At the DFT-PBEsol level, Mo2FeRbO8 [P-3m1] shows an energy of formation of -1.89 eV/atom.

According to DFT (LDA), CuAl2O4 [Fd-3m] has an energy of formation of -2.59 eV/atom. Measurements on it find a formation enthalpy of -1824 kJ/mol (powder, DSC of the reaction with CO).

At the SCAN level, BiAgCs2Cl6 double perovskite [Fm-3m] shows an energy of formation of -1.56 eV/atom.

According to DFT-PBE, PrAlO3 [R-3c] has an energy of formation of -3.20 eV/atom.

According to optB86b-vdW, tetragonal BiOI [P4/nmm] has an energy of formation of -1.06 eV/atom.

At the DFT-HSE06 level, α-GeSe [Pnma] shows an energy of formation of -0.20 eV/atom. In experiments on it, the formation enthalpy is -50.3 kJ/mol, or -0.26066 eV/atom (298.15 K).

According to r²SCAN+U, α-Fe2O3 has an energy of formation of -1.70 eV/atom. When it is measured, the formation enthalpy is -824.2 kJ/mol (α, 298 K).

At the r²SCAN+D3 level, antifluorite K2O [Fm-3m] shows an energy of formation of -1.24 eV/atom. In experiments on K2O (Fm-3m), the formation enthalpy is -86.4 kcal/mol (anti-fluorite, 298 K).

At the optB88-vdW level, Ir3La [R-3m] shows an energy of formation of -0.59 eV/atom.

According to PBE+D3, tolbachite (CuCl2) has an energy of formation of -0.57 eV/atom. In the lab, it shows a formation enthalpy of -220.1 kJ/mol (298 K).

According to PET-OMat (a learned potential that was trained on PBE), at its own relaxed structure and not DFT's, FeB-type MnB has an energy of formation of -0.49 eV/atom. In experiments on it, the formation enthalpy is -75.3 kJ/mol, or -0.39 eV/atom (orthorhombic, 298.15 K).

At the HSEsol level, Zr2InC MAX phase [P63/mmc] shows an energy of formation of -0.88 eV/atom.

At the DFT-PBEsol level, rock-salt LaN [Fm-3m] shows an energy of formation of -1.36 eV/atom. In the lab, it shows a formation enthalpy of -303.3 kJ/mol (298 K, Barin thermochemical tables).

According to vdW-DF3-opt2, Heusler VRu2Si has an energy of formation of -0.54 eV/atom.

According to vdW-DF-cx, α-BeCl2 [Ibam] has an energy of formation of -1.57 eV/atom. Experiment gives it a formation enthalpy of -494 kJ/mol (SiS2 type).

According to revPBE+D3, frohbergite (FeTe2) has an energy of formation of -0.29 eV/atom. Measurements on it find a formation enthalpy of -17.3 kcal/mol (ε, 298 K).